DFT results

r2SCAN+rVV10 run on PdNiBa2 in No. 160 finished: magnetisation = 0.012 T, spin polarisation at Fermi level = -47 %
r2SCAN+rVV10 run on CdGdFrTe3 in No. 63 finished: band centre from the valence band top (filled shells, Te 5s) = -10.39 eV, electrons per atom (filled shells, Te 5p) = 4.8, band centre from the valence band top (filled shells, Te 5p) = -1.69 eV
DFT-HSE06 run on Be2CuCl6 in No. 15 finished: sizes of the largest moments within atomic spheres (Cu) = 0.64 μB
DFT-r2SCAN run on PtAuIn in Pmc21 finished: colour CIELAB (L*) = 76, colour CIELAB (a*) = 4, colour CIELAB (b*) = 15, colour CIELAB (C*) = 15
r2SCAN+U run on Co3Li5O8 in No. 12 finished: energy of formation = -1.68 eV/atom
r2SCAN+U run on MnGe2F6 in C2/c finished: electrons per atom (filled shells, Mn 3d) = 5.1, band centre from the valence band top (filled shells, Mn 3d) = -1.99 eV, electrons per atom (filled shells, Ge 4s) = 1.7, band centre from the valence band top (filled shells, Ge 4s) = -4.13 eV, electrons per atom (filled shells, Ge 4p) = 1.0, band centre from the valence band top (filled shells, Ge 4p) = -3.78 eV
DFT-r2SCAN run on Cd5Au3 in No. 140 finished: states at Fermi level with spin-orbit coupling = 0.16 per eV per atom
DFT-r2SCAN run on Ra3UO6 in P21/c finished: mean Bader basin volume (Ra) = 28.3 Å³, mean Bader basin volume (U) = 14.2 Å³, mean Bader basin volume (O) = 16.4 Å³
DFT-r2SCAN run on PbLi3 in No. 225 finished: volume = 18.5 Å³/atom; vs observed: volume 18.69 Å³/atom (diffraction)
r2SCAN+rVV10 run on NbTa2Te6 in No. 12 finished: bulk modulus = 40 GPa
DFT-r2SCAN run on Ti3Pd2Pt3 in Immm finished: unscreened plasma energy of free electrons = 3.35 eV, least unscreened plasma energy over polarisations = 1.43 eV, lowest plasmon = 12.23 eV, sunlight absorbed by an opaque piece = 46 %, daylight through a 10 nm film = 19 %, width of hyperbolic range = 0.16 eV
r2SCAN+rVV10 run on La6AgTe8 in R-3 finished: nearest neighbours (Ag–Te) = 3.10 Å, nearest neighbours (La–Te) = 3.20 Å